{"formula": "MnP-type NiSi", "sg": "Pnma", "case": "+0.8% biaxial strain in the (001) plane", "observed": "NiSi (Pnma): a = 5.15, b = 3.35, c = 5.6 Å (powder, X-ray diffraction, on the paper's own axes); unstrained NiSi (orthorhombic, Pnma): density = 5.97 g/cm³ (calculated from X-ray lattice constants)", "xc": "GGA-PBEsol", "cell parameter a [Å]": 5.158, "b-axis lattice constant [Å]": 3.379, "c-axis lattice parameter [Å]": 5.461, "crystallographic density Dx [g/cm³]": 6.056, "mean nearest-neighbour distance [Å]": 2.271, "minimum first-shell distance around Si [Å]": 2.271}
{"formula": "ScAlO3", "sg": "R32", "case": "+1.5% biaxial strain in the (11-20) plane, other dimensions held", "xc": "MACE-MPA-0+D3(BJ) (machine-learned potential)", "strain energy Es [meV atom⁻¹]": 6.149, "average of the two in-plane principal stresses (tension taken as positive) [GPa]": 6.288}
{"formula": "ordered K0.8Na0.2Cl", "sg": "C2/m", "xc": "HSE06@PBE", "theoretical band gap [eV]": 6.3}
{"formula": "Co3NiC2", "sg": "Pm", "xc": "SevenNet-0 (machine-learned potential)", "Hill shear modulus [GPa]": 57.00, "Young's modulus (Voigt–Reuss–Hill average) [GPa]": 159.8}